compound	symmetry	system	functional	remark	result	experimental value
Cd2SiS4	I-42m, no. 121	-	DFT-r2SCAN	-	crystallographic density Dx 3.650 g/cm3; average nearest-neighbour interatomic distance 2.248 Å; cell parameter a 5.978 Å; c-axis lattice parameter 9.706 Å; average distance from the Cd site to its 4 nearest neighbors 2.544 Å	-
Ca3TaN3	Cmcm, no. 63	-	DFT-r2SCAN	-	effective mass of electrons 0.41 m_e	-
ScPt2Zn3	P6/mmm, no. 191	under biaxial strain of -0.5% in the (0001) plane	r²SCAN+D3(BJ)	-	density of states within about 0.2 eV of the Fermi energy 0.520 states/eV per atom; E(ε) − E(0) 0.595 meV/atom; half-trace of the in-plane stress tensor (compression negative) -1.307 GPa	-
Hf8Fe3Ni	P422, no. 89	-	DFT-r2SCAN	-	average volume per atom 18 A^3/atom	-
9R-BaRuO3	-	+1.6% axial strain in the [0001] direction	DFT-r2SCAN	-	density of states within about 0.4 eV of the Fermi energy 0.585 states/eV per atom; E(ε) − E(0) 2.419 meV/atom; σ (uniaxial, tension positive) 3.491 GPa	-
LiInTe2	P3m1, no. 156	-	HSE03	-	calculated band gap 0.9 eV	LiInTe2 (tetragonal, I-42d): band gap = 1.5 eV (direct)
W2B	I4/mcm, no. 140	biaxially strained by +1.5% in the (110) plane, cell otherwise fixed	optB88-vdW	-	density of states within about 0.2 eV of the Fermi energy 0.586 states/eV per atom	-
CsKRb2Mg4Sb4	I4mm, no. 107	-	DFT-PBEsol	-	average volume per atom 33 A^3/atom	-
Ti2Se	P63/mmc	-	optB88-vdW	-	average volume per atom 18 A^3/atom	Ti2Se (Pnnm): volume = 16.46 Å³/atom (diffraction)
Ni2AuCd	P4/mmm, no. 123	-	OFR2	-	average band velocity magnitude at EF 2.737 10⁵ m/s	-
ZrRhAs	F-43m, no. 216	-	DFT-r2SCAN	-	orientationally averaged effective hole mass (harmonic average) 0.333 m_e	-
BaNiO3	P63mc	+3% uniaxial strain along [11-20]	mBEEF	-	average volume per atom 14 A^3/atom	unstrained BaNiO3 (P63mc): volume = 13.20 Å³/atom (diffraction)
SrMg6InGa	P4mm, no. 99	-	DFT-HSE06	-	K0 38 GPa	-
ordered Zr0.5Ti0.5Au4	P4/m, no. 83	-	DFT-HSE06	without LO-TO splitting	highest phonon wavenumber at q = 0 (without LO–TO splitting) 207 cm-1	-
Na2Mg2SbAs	P4mm, no. 99	SL with (m, n) = (1, 1)	BEEF-vdW	-	average volume per atom 26 A^3/atom	-
Cs2LiInF6	P-3m1	+2.25% shear strain between [11-20] and [0001]	DD-r²SCANH	-	calculated band gap 11.2 eV	-